Calculated properties

[PBE] monoclinic ZrGe3Si2N8 (space group Pm, #6): volume = 12.8 Å³ per atom
[PBEsol] rhombohedral ordered Sn0.4Ge0.3Si0.3 (space group R3m, #160), +5.4% shear strain between [11-20] and [0001]: density of states within about 0.2 eV of the Fermi level = 0.127 states/eV per atom, energy relative to the unstrained cell = 6.231 meV/atom, shear stress = 1.395 GPa
[HSE06@PBE] trigonal InGaAlP3 (space group P3m1, #156): calculated band gap = 1.92 eV
[PBEsol] rhombohedral Pb3Si3N8 (space group R3, #146): mean distance to the nearest neighbour = 1.839 Å, lattice constant a = 9.817 Å, lattice constant c = 6.441 Å
[r2SCAN] brunogeierite (GeFe2O4), +2.4% biaxial strain in the (110) plane: density of states within about 0.4 eV of the Fermi level = 0.320 states/eV per atom, spin polarisation near the Fermi level = -97.84 %, largest spin moment on one atom = 3.661 μB; vs expt.: GeFe2O4 (Fd-3m): ordered moment = 3 μB (for Fe, give or take 0.1, in a non-coplanar order with six propagation vectors, by neutron diffraction, on a single crystal)
[LDA] GeBi3SbTe7 (space group P3m1), +2.4% uniaxial strain along [11-20] (remark: doubtful: the gap is so narrow that the bands may be inverted): electron effective mass = 0.09 electron masses
[PBEsol] ReMoS4, two-dimensional structure, -0.8% uniaxial strain in its plane, at right angles to a shortest lattice vector: lattice constant a = 3.087 Å, lattice constant b = 5.412 Å, mean distance to the nearest neighbour = 2.377 Å, height between the outermost atoms = 3.306 Å, shortest distance from Mo to its first shell of neighbours = 2.394 Å, longest distance from Mo to its first shell of neighbours = 2.432 Å
[LDA] orthorhombic Mn2FeCo (space group Pmm2, #25) (remark: doubtful: it includes the strain energy of another functional's geometry): formation energy = -0.06 eV per atom
[PET-OMat-S (machine-learned potential)] BaSnO2 (space group P4mm): bulk modulus = 45 GPa
[r2SCAN] hexagonal Ba2CuTe3 (space group P-6, #174): density of states at the Fermi level = 1.361 states/eV per atom
[PET-MAD-S 1.6 (machine-learned potential)] B4PAs2Sb (space group R3m): shear modulus (Hill average) = 113.0 GPa, Young's modulus (Hill average) = 264.3 GPa, elastic constant C11 = 294.7 GPa, elastic constant C12 = 61.06 GPa, elastic constant C13 = 40.08 GPa, elastic constant C33 = 330.0 GPa
[PBE] orthorhombic MoCoB (space group Pnma, #62): lattice constant a = 5.739 Å, lattice constant b = 3.239 Å, lattice constant c = 6.606 Å, density = 8.960 g/cm³, mean distance to the nearest neighbour = 2.179 Å, shortest distance from B to its first shell of neighbours = 2.077 Å; vs expt.: a = 5.741, b = 3.232, c = 6.634 Å (diffraction, on the paper's own axes)
[PBE] Ta3VC4 (space group P21/m), +2% biaxial strain in the (001) plane, other dimensions held: density of states within about 0.4 eV of the Fermi level = 0.395 states/eV per atom
[MACE-MPA-0 (machine-learned potential)] Pb2TaSnO6 (space group P4/mmm): volume = 14.3 Å³ per atom
[LAK] orthorhombic NbV (space group Cmmm, #65), -1.2% biaxial strain in the (010) plane: density of states within about 0.2 eV of the Fermi level = 1.428 states/eV per atom, mean Fermi velocity = 4.252 10⁵ m/s, energy relative to the unstrained cell = 4.596 meV/atom, mean in-plane stress, positive in tension = -3.618 GPa
[LDA] CrFeCoAg (space group F-43m), on the lattice of CrFeCoZn (remark: doubtful: the cells may be in different spin or electronic states, so their differences needn't come from the stated change): magnetic moment = 0.67 μB per atom
[revPBE] FePt2Ni (space group P4/mmm), +1% uniaxial strain along [001]: magnetic moment = 1.18 μB per atom
[SevenNet-0+D3(BJ) (machine-learned potential)] trigonal cesium antimony chloride (space group P321, #150), -0.75% biaxial strain in the (11-20) plane: energy relative to the unstrained cell = 0.188 meV/atom, mean in-plane stress, positive in tension = -0.124 GPa
[PBEsol] AsP, two-dimensional structure, -1.5% biaxial strain in its plane: electron affinity = 4.06 eV
[PET-OMAD-S (machine-learned potential)] Cu2GaAlSe4 (space group I-4), +3% uniaxial strain along [100]: volume = 21.5 Å³ per atom
[PBE] rhombohedral CoAuSi4 (space group R-3m, #166), +1.6% biaxial strain in the (10-10) plane: density of states within about 0.2 eV of the Fermi level = 0.378 states/eV per atom, energy relative to the unstrained cell = 4.433 meV/atom, mean in-plane stress, positive in tension = 2.897 GPa
[PBEsol] TaSTe (space group F-43m), on the lattice of ReSTe (remark: doubtful: the average over energy may be far from the value at the Fermi level itself, and can even change the other way): density of states within about 0.4 eV of the Fermi level = 0.652 states/eV per atom
[WC] HfTiSe4 (space group Cmmm): calculated band gap = 0.00 eV
[PBEsol] tetragonal ordered Mg0.2Zn0.8S (space group I-4m2, #119) (remark: doubtful: it includes the strain energy of another functional's geometry): formation energy = -0.93 eV per atom